half-Heusler TiNiGe (F-43m) by vdW-DF2 => mean atomic volume 16.1 A^3/atom
rocksalt scandium monoselenide (Fm-3m) by SevenNet-l3i5 (machine-learned potential) => mean atomic volume 20.6 A^3/atom [experimental value: volume 20.09 Å³/atom (diffraction)]